Calculated properties

We ran r2SCAN on Ag2In (P63/mmc) and found that its average volume per atom is 19.1 Å³/atom.
When ZrTa2WC4 (Cmmm) (+2% biaxial strain in the (010) plane) is calculated with WC, the average volume per atom is 11.6 Å³/atom.
When Ca2 In1 Sb1 (Amm2) is calculated with LDA, the average volume per atom is 28.1 Å³/atom.
We ran LDA on Cu1 S2 Sb1 (P3m1) and found that its average volume per atom is 20.8 Å³/atom. Experimentally, Cu1 S2 Sb1 (Pnma) has a volume of 20.69 Å³/atom (diffraction).